First-principles data

| Compound | Symmetry | Case | measured | Theory | Remark | Result |
|---|---|---|---|---|---|---|
| FeLiBr2I2 | C2, no. 5 | - | - | rSCAN | - | largest local magnetic moment (spin contribution) 3.715 μB |
| Sb2InSn | P4/mmm | - | - | r2SCAN-L | doubtful: the k-mesh, or the interpolation on it, may be too coarse | electronic density of states near the Fermi level (within about 0.2 eV) 0.552 states/eV per atom; mean Fermi speed 7.707 10⁵ m/s |
| AgBC4As4 | P-43m, no. 215 | - | - | r2SCAN+D4 | - | energy at which optical absorption first reaches 10 per micrometre 2.945 eV; power reflection coefficient at 589 nm 17.83 %; refractive index at 589 nm 2.462; extinction coefficient κ (λ = 589 nm) 0.000; refractive index at 193 nm 1.466; extinction coefficient κ (λ = 193 nm) 0.473 |
| Cu2Mo | I4/mmm, no. 139 | - | - | MACE-MPA-0 (machine-learned potential) | - | elastic constant C44 104.0 GPa; Voigt-Reuss-Hill Poisson ratio ν_VRH 0.383; polycrystalline longitudinal elastic wave velocity vl 4.941 km/s; vt (polycrystal) 2.150 km/s; Debye temperature from elastic wave velocities 305.0 K |
| Ba3Be3As2PH3 | R3 | +0.8% biaxial strain in the (10-10) plane | - | PBEsol | - | strain energy 0.704 meV atom⁻¹; mean biaxial stress (tension positive) 1.037 GPa |
| C18H14O2S2 | P-1, no. 2 | 4 GPa | - | optB88-vdW | doubtful | hole effective mass mh* harmonically averaged over directions 1.118 m₀ |
| Mg4Zn3CdTe8 | C2 | - | - | LDA | - | volume per atom 30.9 A^3/atom |
| TaNi2LaO6 | R3, no. 146 | - | - | r2SCAN | - | magnetic moment 0.00 Bohr magnetons per atom |
| V3Se | I-42m, no. 121 | - | - | SCAN+rVV10 | - | electronic density of states near the Fermi level (within about 0.4 eV) 0.823 states/eV per atom |
| ZrSe3 | Cmcm, no. 63 | 4 GPa | - | HSE06+D3(BJ) | - | computed min. direct gap 0.878 eV |
| Sc4Ca2SrO9 | R32, no. 155 | - | - | PBEsol | - | ΔEf -3.37 eV/atom |
| LiCN | Pnma, no. 62 | - | - | PBEsol | - | K0 8 GPa |
| Ba2SiS4 | Ama2, no. 40 | - | - | PBEsol | - | ΔEf -1.63 eV/atom |
| RuRh4 | R-3m, no. 166 | - | - | PET-OMat-S (machine-learned potential) | - | volume per atom 14.0 A^3/atom |
| InSbSeTe2 | R3m, no. 160 | 6 GPa | - | rev-vdW-DF2 | - | power reflection coefficient at 589 nm 64.69 %; refractive index at 589 nm 4.459; extinction coefficient κ (λ = 589 nm) 4.551; refractive index at 193 nm 1.355; extinction coefficient κ (λ = 193 nm) 1.798 |
| C18H10Cl2O2S2 | P-1, no. 2 | 1.5 GPa | C18H10Cl2O2S2 (P-1): a = 3.861, b = 8.825, c = 11.232 Å (single crystal, 130 K, single-crystal X-ray diffraction, on the paper's own axes) | r2SCAN+D3(BJ) | - | cell parameter a 3.666 Å; lattice constant b 8.536 Å; lattice constant c 11.02 Å; density ρ 1.904 g/cm³; average nearest-neighbor distance ⟨dNN⟩ 1.264 Å; smallest first-neighbour distance of carbon 1.078 Å |
| ordered In0.2Ga0.2Al0.6Sb | Cm, no. 8 | biaxially strained by +0.8% in the (001) plane | - | r2SCAN | - | longest In–neighbour distance in the first coordination sphere 2.838 Å; strain component in the direction normal to (001) -0.709 % |
| Sn3CGe2 | P-4m2 | -0.75% uniaxial strain along [001] | - | r2SCAN | - | average transverse strain 0.228 % |
| Al2Bi2BaO7 | R32, no. 155 | - | - | PBEsol+D3(BJ) | doubtful: it includes the strain energy of another functional's geometry | ΔEf -2.32 eV/atom |
| Y3GaO6 | Cmc21 | +2.4% uniaxial strain along [100] | Y3GaO6 (Cmc21): a = 8.843, b = 11.098, c = 5.398 Å (powder, 295 K, X-ray diffraction, on the paper's own axes) | HSE06 | - | cell parameter a 9.042 Å; lattice constant b 11.02 Å; lattice constant c 5.364 Å; density ρ 5.372 g/cm³; average nearest-neighbor distance ⟨dNN⟩ 2.031 Å; smallest first-neighbour distance of yttrium 2.195 Å |
| ordered LiTa0.5Nb0.5O3 | R3, no. 146 | - | - | HSE06 | - | computed Eg 5.15 eV |
| CaMnCl6 | R-3 | - | - | r2SCAN | - | elastic constant C44 21.13 GPa; largest local magnetic moment (spin contribution) 3.046 μB; Voigt-Reuss-Hill Poisson ratio ν_VRH 0.267; polycrystalline longitudinal elastic wave velocity vl 4.159 km/s; vt (polycrystal) 2.345 km/s; Debye temperature from elastic wave velocities 269.3 K |
| BaSrRh2O6 | P3m1 | - | - | r2SCAN | - | cell parameter a 5.671 Å; lattice constant c 5.030 Å; density ρ 6.244 g/cm³; average nearest-neighbor distance ⟨dNN⟩ 2.138 Å; smallest first-neighbour distance of rhodium 1.994 Å; longest Rh–neighbour distance in the first coordination sphere 2.022 Å |
| ordered TiNiSi0.5Ge0.5 | P2_1/m, no. 11 | 4 GPa | - | PBEsol | doubtful: the average over energy may be far from the value at the Fermi level itself, and can even change the other way | electronic density of states near the Fermi level (within about 0.4 eV) 0.515 states/eV per atom |